compound	space group	system	method	remark	result	observed
SnGeSi14	P-42m	+1.6% biaxial strain in the (001) plane, other dimensions held	PET-OMat-S (machine-learned potential)	-	total energy per atom referenced to zero strain 6.171 meV per atom; mean in-plane stress σ_∥ (positive = tensile) 2.802 GPa	-
Ga2SiO5	Pnnm	-	r²SCAN+D3(BJ)	doubtful: it includes the strain energy of another functional's geometry	formation enthalpy -2.46 eV/atom	-
TaPbSe2	P-6m2	-	DFT-PBEsol	-	mean atomic volume 23.7 Å³/atom	volume = 23.96 Å³/atom (diffraction)
RbGaH4	I-4m2	-	HSE06@PBE	-	calculated smallest direct gap 4.924 eV	-